Crystal	Space group	System	Functional	Remark	Result	measured
BaMoAsO6	P312, trigonal	-	PET-OMat-S (machine-learned potential)	-	volume 15.1 Å³/atom	-
ordered Cd0.5Hg0.5S	C2, monoclinic	+2.4% biaxial strain in the (010) plane, other dimensions held	LDA	-	computed band gap 0.65 eV	-
NaGeP	R3m	-	LDA	-	lowest optical phonon at the zone centre (negative if imaginary) 109.9 cm⁻¹	-
HfTe2	P6_3mc, hexagonal	+1% biaxial strain in the (0001) plane	rev-vdW-DF2	-	density of states within about 0.2 eV of the Fermi level 0.291 states/eV per atom; energy relative to the unstrained cell 1.203 meV/atom; mean in-plane stress, positive in tension 0.762 GPa	-
ordered InP0.75As0.25	Pmm2, orthorhombic	-	PBEsol	-	volume 26.0 Å³/atom	-
Ca3Al2O6	I4/mmm, tetragonal	-	LDA	-	volume 11.1 Å³/atom	Ca3Al2O6 (Pm-3m): volume = 13.43 Å³/atom (diffraction)
Ti3WRu4	P4/mmm, tetragonal	-	PBEsol	-	formation energy -0.50 eV/atom	-
Sn3SeS5	P3m1, trigonal	-	r2SCAN+D3(BJ)	-	lattice constant a 3.687 Å; lattice constant c 18.00 Å; density 4.666 g/cm³; mean distance to the nearest neighbour 2.588 Å; shortest distance from Se to its first shell of neighbours 2.670 Å; longest distance from Se to its first shell of neighbours 2.670 Å	-
CaMg2Al2Se6	P1	-	WC	-	formation energy -1.11 eV/atom	-
In2GeSTe2	P3m1	-	HSE06	-	elastic constant C33 28.65 GPa; elastic constant C44 17.58 GPa; Poisson's ratio (Hill average) 0.293; longitudinal speed of sound in a polycrystal 3.014 km/s; transverse speed of sound in a polycrystal 1.631 km/s; elastic Debye temperature 179.5 K	-
Ge3As4	Fd-3m, cubic	-	PBEsol	-	lowest optical phonon at the zone centre (negative if imaginary) -34.73 cm⁻¹	-
ordered Hf0.5Zr1.5CN	Cmmm, orthorhombic	-	r²SCAN	-	electron-phonon coupling constant λ 0.481; electrons' mean free path at 300 K 8.866 nm	-
CsRbLi3Br5	Cm	-	GW (G₀W₀@r2SCAN)	-	computed smallest direct gap 6.928 eV	-
YZrB4	P6/mmm	-	HSE06	without LO-TO splitting	highest zone-center phonon frequency 766 cm-1	-
Ti2Sn3S7Se3	P3m1, trigonal	+1.5% uniaxial strain along [11-20]	PET-OMAD-S+D3(BJ) (machine-learned potential)	without LO-TO splitting	highest zone-center phonon frequency 364 cm-1	-
CuInGeTe3Se	P1, triclinic	-	r²SCAN	without LO-TO splitting	highest zone-center phonon frequency 236 cm-1	-
Ti2TaSn	Cmcm, orthorhombic	-	MACE-MPA-0 (machine-learned potential)	-	bulk modulus 144 GPa	-
ZnZrIrNi	F-43m, cubic	-	BLYP+SOC	-	density of states within about 0.2 eV of the Fermi level 0.655 states/eV per atom	-
LuSbTe	I4/mmm, tetragonal	-	PBEsol	-	shear modulus (Hill average) 36.50 GPa; Young's modulus (Hill average) 93.04 GPa; elastic constant C11 119.5 GPa; elastic constant C12 71.63 GPa; elastic constant C13 29.34 GPa; elastic constant C33 123.9 GPa	-
ordered Mg0.5Zn0.5O	C2/m, monoclinic	-	PBEsol	without LO-TO splitting	highest zone-center phonon frequency 533 cm-1	-
NbPt2S5Se	P3m1, trigonal	-	rVV10	-	lowest optical phonon at the zone centre (negative if imaginary) 27.89 cm⁻¹	-
ordered In1.5Al2.5P3Bi	R3m, rhombohedral	-	r2SCAN+rVV10	-	density of states within about 0.4 eV of the Fermi level 0.126 states/eV per atom	-
CsNO3	Pmmn, orthorhombic	-	SOGGA	-	computed band gap 3.09 eV	-
Ti2SnN	R-3m, rhombohedral	-	rVV10	-	density of states within about 0.2 eV of the Fermi level 0.756 states/eV per atom; mean Fermi velocity 3.633 10⁵ m/s	-
Pt2CuGa	Cmmm	-	r²SCAN	-	Poisson's ratio (Hill average) 0.352; longitudinal speed of sound in a polycrystal 4.418 km/s; transverse speed of sound in a polycrystal 2.110 km/s; elastic Debye temperature 293.3 K	-
TiRu3	Pm-3m	-	LDA	-	formation energy -0.20 eV/atom	-
OsC4O4	Ibam	-	r2SCAN+rVV10+SOC	-	volume 15.1 Å³/atom	OsC4O4 (P21/c): volume = 15.84 Å³/atom (diffraction)
Ca2Mg3Al	R-3m	-	r²SCAN	-	phonon-limited resistivity at 300 K 15.0 μΩ cm	-
NiAs-type TiAs	-	at 2 GPa	r2SCAN+rVV10	-	volume 17.3 Å³/atom	-
Mg2CoSn	P6_3/mmc, hexagonal	+2% uniaxial strain along [11-20]	HSE06	-	volume 18.0 Å³/atom	-
MgLu2IrO6	R-3, rhombohedral	on the lattice of MgLu2CoO6	PBEsol	-	density of states within about 0.2 eV of the Fermi level 0.522 states/eV per atom; spin polarisation near the Fermi level -28.98 %; largest spin moment on one atom 0.268 μB	-
CrTiSi3C5	P3m1, trigonal	-	r2SCANh	-	volume 11.1 Å³/atom	-